Calculated properties

compound  symmetry  theory  cell volume per atom [Å^3/atom]  expt.
TiO2  P3221  rigid-ion Morse (force field)  19.2  TiO2 (P42/mnm): volume 10.38 Å³/atom (diffraction)